Calculated properties

Crystal  Space group  Case  Method  Remark  Result  measured
Co₃PdB₂  Fmm2, orthorhombic  ε_[001] = -3%, uniaxial  GGA-PBEsol  -  longest distance from Co to its first shell of neighbours 2.803 Å; mean transverse strain 1.197 %  -
Zn₃S₂Se  P3m1, trigonal  -  LDA  -  volume 20.0 Å³ per atom  -
YBiO₄  I4₁/amd, tetragonal  -  GGA-PBEsol  doubtful: it includes the strain energy of another functional's geometry  energy of formation -1.90 eV per atom  -
Te  Pm-3m  -  PBE+D3(BJ)  -  volume 31.4 Å³ per atom  Te (P3221): volume = 33.77 Å³/atom (diffraction)
LuScTa₂O₈  P2, monoclinic  -  GGA-PBEsol  doubtful  hole mass (harmonic mean over directions) 2.992 m_e  -
Cs₂AgSbI₆  P4/mmm, tetragonal  pressurized to 4 GPa  GGA-PBE  -  lattice constant a 5.805 Å; lattice constant c 11.42 Å; density 5.426 g/cm³; mean distance to the nearest neighbour 3.079 Å; shortest distance from Sb to its first shell of neighbours 2.895 Å; longest distance from Sb to its first shell of neighbours 2.902 Å  -
RhCuAl4  I422  +1% uniaxial strain along [001]  GGA-PBEsol  -  uniaxial stress, positive in tension 1.657 GPa  -
In₂GaAlO₆  Cm, monoclinic  +1% biaxial strain parallel to (100)  GGA-PBE  -  longest distance from Ga to its first shell of neighbours 2.215 Å; strain normal to the (100) plane -0.989 %  -
TiSnS₂Se₂  -  two-dimensional structure  r²SCAN  -  mean distance to the nearest neighbour 2.539 Å; height between the outermost atoms 3.183 Å; lattice constant a 3.608 Å; lattice constant b 6.427 Å; mean distance from the Ti site to its 6 nearest neighbours 2.512 Å  -
ordered Cd₀.₅Zn₀.₅S  P4̄m2, tetragonal  ε_[110] = +1%, uniaxial  LDA  -  hole mass (harmonic mean over directions) 0.301 m_e; energy relative to the unstrained cell 0.254 meV/atom; uniaxial stress, positive in tension 0.430 GPa  -
TiMoS₂Te₂  P6̄m2, hexagonal  +0.75% biaxial strain parallel to (0001)  LDA  -  density of states within about 0.2 eV of the Fermi level 0.646 states/eV per atom; largest spin moment on one atom 0.000 μB; spin polarisation near the Fermi level 11.05 %  -
Ag3Sb  Pmmn  -1% biaxial strain in the (010) plane  CHGNet 0.3.0 (machine-learned potential)  -  volume 19.8 Å³ per atom  unstrained Ag3Sb (Pmmn): volume = 19.03 Å³/atom (diffraction)
Ca₂FeMoAs₄  P4̄m2, tetragonal  pressurized to 6 GPa  r²SCAN  -  volume 18.8 Å³ per atom  -
Y2Sc4InN7  R3m  -  GGA-PBEsol  doubtful: the gap is so narrow that the bands may be inverted  mean electron mass 0.30 electron masses  -
In3GaP4  Amm2  -1.5% biaxial strain in the (001) plane  GGA-PBEsol  -  calculated smallest direct gap 0.553 eV  In0.75Ga0.25P (P63mc): band gap = 1.6 eV (nanostructure, 10 K, photoluminescence assigned to band-to-band emission)
aktashite (Cu₆Hg₃As₄S₁₂)  -  ε_[0001] = +3%, uniaxial  MACE-MPA-0+D3(BJ) (machine-learned potential)  without LO-TO splitting  top optical phonon 356 cm⁻¹  -
MnFePt₂  Pmmm, orthorhombic  +1.6% axial strain along [010] at fixed cross-section  MACE-MPA-0 (machine-learned potential)  -  energy relative to the unstrained cell 1.869 meV/atom; uniaxial stress, positive in tension 2.540 GPa  -
AuCu₃Sn₄  C2, monoclinic  -  LDA  -  volume 18.8 Å³ per atom  -
Ge3SiO8  P2/m  +1.6% biaxial strain in the (010) plane  GGA-PBEsol  -  hole mass (harmonic mean over directions) 1.332 m_e; energy relative to the unstrained cell 5.356 meV/atom; mean in-plane stress, positive in tension 6.002 GPa  -
CoAgCu₄  Pm, monoclinic  -  GGA-PBEsol  -  mean distance from the Co site to its 12 nearest neighbours 2.559 Å  -
BaSrZrTiO₆  Pmmm, orthorhombic  pressurized to 2 GPa  GGA-PBE  -  hole mass (harmonic mean over directions) 1.278 m_e  -
Cu₄BN₂Cl  P4/mmm, tetragonal  -  PET-OMat-S (machine-learned potential)  -  volume 12.3 Å³ per atom  -
Co2SiO4  Fd-3m  +2% uniaxial strain along [001]  MACE-MPA-0 (machine-learned potential)  -  energy relative to the unstrained cell 1.881 meV/atom; uniaxial stress, positive in tension 2.955 GPa  -
In₃Ga₂P₂As₃  R3m, rhombohedral  -  LDA  -  volume 24.6 Å³ per atom  -